{"compound": "Ag₂HfCl₆", "space_group": "P3̄1m, #162", "system": "atomically thin sheet, 3 ML", "method": "HSE06+D3", "cleavage energy [J/m2]": 0.15}
{"compound": "B2 VRu", "space_group": "Pm-3m", "experiment": "volume = 13.37 Å³/atom (diffraction)", "method": "r2SCAN+SOC", "cell volume per atom [Å³ per atom]": 13.3}